Computed values

compound; symmetry; case; theory; result; measured
rhombohedral ZnMoF6 (11-20); R-3, No. 148; 13.0 Å thick film; HSE06; theoretical bandgap energy 1.36 eV; -
zircon-type ScVO4; -; -; HSE06; theoretical bandgap energy 4.25 eV; optical gap = 3.49 eV (77 K, lowest band of the luminescence excitation spectrum)
orthorhombic W2Mo2CrC5; Amm2, No. 38; -; GAM; density of states within about 0.4 eV of the Fermi energy 0.233 states/eV per atom; -
orthorhombic Mn5Co6Ge; Immm, No. 71; Ge_{Mn}^× center (site 2 of 3), 24-atom cell, chemical potentials of the pure elements; MACE-MPA-0 (machine-learned potential); E_form -0.34 eV; -